Simulation summary

At the TPSSh level, SnInCuTeSe₃ [#1] (uniaxially strained by +2.4% along [010]) shows a theoretical band-gap energy of 1.03 eV.
According to GAM, Ti₅Te₄ [#87] has a theoretical band-gap energy of 0.00 eV.
According to LDA+SOC, AlWTi₂ [#123] has a theoretical band-gap energy of 0.00 eV.
At the N12 level, ordered Mg₀.₂₅Hg₀.₅Zn₀.₂₅Se [#40] shows a theoretical band-gap energy of 0.36 eV.
At the HSE06 level, ordered K₂PtTe₁.₅Se₀.₅ [#8] (biaxially strained by +1.6% in the (100) plane) shows a theoretical band-gap energy of 1.46 eV.
At the r2SCAN50 level, C₂INO [#2] shows a theoretical band-gap energy of 5.59 eV.
At the r2SCAN+rVV10+SOC level, 1T-MoS2 [P-3m1] (at 2 GPa) shows a theoretical band-gap energy of 0.00 eV.
According to HSE06@PBE, Cd2As3I [C2/c] has a theoretical band-gap energy of 1.32 eV.
At the PBEsol+DMFT level, TaCr₂MgO₆ [#146] (same cell size and shape as MgV₂TaO₆) shows a theoretical band-gap energy of 1.02 eV.
According to PBEsol, V2IrNi2Si4 [P3m1] has a theoretical band-gap energy of 0.00 eV.
According to BEEF-vdW, BiEu₂Sb₂ [#71] (uniaxially strained by +1% along [010]) has a theoretical band-gap energy of 0.00 eV.
According to SCAN, Ga₂CdPtBa [#119] (uniaxially strained by -0.75% along [110]) has a theoretical band-gap energy of 0.00 eV.
According to HSE06, Zr₈Ti [#191] has a theoretical band-gap energy of 0.00 eV.
According to OFR2, Nb6MnMg [Pm-3] (-2.4% uniaxial strain along [111], other dimensions held) has a theoretical band-gap energy of 0.00 eV.
According to LDA, Tl2ZnF4 [I4/mmm] (+2% biaxial strain in the (001) plane) has a theoretical band-gap energy of 3.54 eV.
Measurements on unstrained SnS (orthorhombic, Pnma) find a band gap of 1.08 eV (single crystal, 300 K, indirect, optical absorption). According to HSE06, alpha-SnS (biaxially strained by -0.8% in the (001) plane) has a theoretical band-gap energy of 1.40 eV.
At the r2SCAN level, CoFePt₂ [#44] shows a theoretical band-gap energy of 0.00 eV.
At the HSE06 level, Bi₂Sc₆SbSe₃ [#12] shows a theoretical band-gap energy of 0.00 eV.
According to r2SCAN, AgC₂N₃ [#62] (biaxially strained by -1.2% in the (100) plane) has a theoretical band-gap energy of 3.82 eV.
At the HISS level, IrSr₆O [#162] (+1.6% uniaxial deformation along [0001], cell otherwise fixed) shows a theoretical band-gap energy of 0.00 eV.
At the MS0 level, Ta₂Te₃ [#12] shows a theoretical band-gap energy of 0.00 eV.
According to HSE12s+SOC, Cd₄SrGe₃ [#123] has a theoretical band-gap energy of 0.00 eV.
At the GW (G₀W₀@r2SCAN) level, GeH₃BCl₅AsSi [#11] (at p = 1 GPa) shows a theoretical band-gap energy of 4.77 eV.
In the lab, unstrained FeAl (Pm-3m) shows a band gap of 0 eV (metallic, no gap). At the MS0 level, FeAl [Pm-3m] (+1% uniaxial strain along [110]) shows a theoretical band-gap energy of 0.00 eV.
At the HSE06 level, Pt₃Ti₃Ge₂Si [#44] shows a theoretical band-gap energy of 1.69 eV.
According to r2SCAN, Pd₂NpSi₂ [#139] (biaxially strained by +2.4% in the (110) plane) (remark: not the ground state) has a theoretical band-gap energy of 0.00 eV.
At the HSE06 level, CrTi₄N₄ [#87] shows a theoretical band-gap energy of 0.00 eV.
At the HSE06 level, Be₂SrNa₂F₈ [#166] shows a theoretical band-gap energy of 9.34 eV.
At the vdW-DF2 level, Al₃NiRu₂ [#123] (uniaxially strained by +1.6% along [001]) shows a theoretical band-gap energy of 0.00 eV.
According to revTPSS, Sn2CdBr6 [P-31m] (on the lattice of Pb2CdBr6) has a theoretical band-gap energy of 2.34 eV.
According to GFN1-xTB (tight binding), B₃N₂As [#155] (-2.25% biaxial strain parallel to (0001), zero out-of-plane strain) (remark: doubtful: it relaxed to a cell whose proportions differ from the given one's by over 8%) has a theoretical band-gap energy of 1.57 eV.
According to TPSS, PtTlPO₆ [#149] has a theoretical band-gap energy of 0.50 eV.